Calculated properties

Ti2NbVN4 (C2/m), +1.2% biaxial strain in the (001) plane by GGA-PBEsol → unit-cell parameter a 10.04 Å, unit-cell parameter b 3.023 Å, cell length c 5.122 Å, calculated density 6.409 g/cm³, avg. NN distance r_NN 2.066 Å, shortest Ti–X distance (X in the first shell) 2.030 Å
PIN (P4/mmm) by GGA-PBEsol → unit-cell parameter a 4.077 Å, cell length c 8.227 Å, calculated density 8.721 g/cm³, avg. NN distance r_NN 2.149 Å
aluminum orthotantalate (Pnc2) by GGA-PBEsol → unit-cell parameter a 4.839 Å, unit-cell parameter b 4.589 Å, cell length c 5.455 Å, calculated density 7.455 g/cm³, avg. NN distance r_NN 1.891 Å, min. NN distance for Al 1.858 Å; vs expt.: AlTaO4 (alumotantite, Pbcn): density = 7.47 g/cm³
Sr2ZnN2 (I4/mmm) by GGA-PBEsol → unit-cell parameter a 3.826 Å, cell length c 12.71 Å, calculated density 4.793 g/cm³, avg. NN distance r_NN 2.102 Å, shortest Zn–X distance (X in the first shell) 1.824 Å, largest Zn–ligand distance in the first coordination shell 1.824 Å; vs expt.: a = 3.857, c = 12.935 Å (diffraction)
LiSr2Mn3O6 (Fmmm) by PBE+U → unit-cell parameter a 8.219 Å, unit-cell parameter b 11.18 Å, cell length c 14.05 Å
KPb2PCl2 (P-6m2) by GGA-PBEsol → unit-cell parameter a 4.107 Å, cell length c 11.56 Å, calculated density 5.461 g/cm³, avg. NN distance r_NN 2.992 Å, shortest Cl–X distance (X in the first shell) 3.073 Å, largest Cl–ligand distance in the first coordination shell 3.191 Å
LaAu3SiAl (P2/m), -1.5% uniaxial strain along [100] by GGA-PBE → unit-cell parameter a 5.322 Å, unit-cell parameter b 4.486 Å, cell length c 5.631 Å, calculated density 10.89 g/cm³, avg. NN distance r_NN 2.784 Å, shortest La–X distance (X in the first shell) 3.197 Å
LaLuAl2O6 (I-42m), -2% uniaxial strain along [110] by GGA-PBE → unit-cell parameter a 5.266 Å, cell length c 7.623 Å, calculated density 7.290 g/cm³, avg. NN distance r_NN 2.001 Å, shortest La–X distance (X in the first shell) 2.494 Å, largest La–ligand distance in the first coordination shell 2.920 Å
cubic cobaltosic oxide, at 3 GPa by GGA-PBE → unit-cell parameter a 8.057 Å, calculated density 6.117 g/cm³, avg. NN distance r_NN 1.918 Å, shortest Co–X distance (X in the first shell) 1.918 Å, largest Co–ligand distance in the first coordination shell 1.919 Å, relative volume change -1.382 %; vs expt.: Co3O4 (Fd-3m) at ambient pressure: a = 8.089 Å (powder X-ray diffraction); Co3O4 (cubic, Fd-3m) at ambient pressure: density = 6.11 g/cm³ (298 K)
rock-salt RbBr (Fm-3m) by GGA-PBEsol → unit-cell parameter a 6.848 Å, calculated density 3.421 g/cm³, avg. NN distance r_NN 3.424 Å, min. NN distance for Rb 3.424 Å; vs expt.: a = 6.854 Å (298 K), density = 3.359 g/cm³ (single crystal, 300 K)
Sm4Mn3Sb8 (I-42m) by GGA-PBE → unit-cell parameter a 6.148 Å, cell length c 20.60 Å
Hf4ZrN5 (I4/mmm), -1% biaxial strain in the (001) plane by r²SCAN → unit-cell parameter a 3.166 Å, cell length c 22.79 Å, calculated density 12.73 g/cm³, avg. NN distance r_NN 2.239 Å, shortest Hf–X distance (X in the first shell) 2.239 Å, largest Hf–ligand distance in the first coordination shell 2.284 Å
Pb2MnTeO6 (I4/mmm) by PBE+U → unit-cell parameter a 5.796 Å, cell length c 8.176 Å
Ti4Ni4Si7 (I4/mmm) by GGA-PBE → unit-cell parameter a 12.57 Å, cell length c 4.949 Å; vs expt.: a = 12.575, c = 4.945 Å (Co4Zr4Ge7 type)
Ta10Ge3Si3 (Fmm2), +0.8% uniaxial strain along [100] by GGA-PBE → unit-cell parameter a 9.425 Å, unit-cell parameter b 12.01 Å, cell length c 9.331 Å, calculated density 13.28 g/cm³, avg. NN distance r_NN 2.618 Å, shortest Ge–X distance (X in the first shell) 2.495 Å
PbPt3S4 (Pmmm) by DFT-LDA → unit-cell parameter a 3.440 Å, unit-cell parameter b 3.556 Å, cell length c 13.36 Å, calculated density 9.356 g/cm³, avg. NN distance r_NN 2.355 Å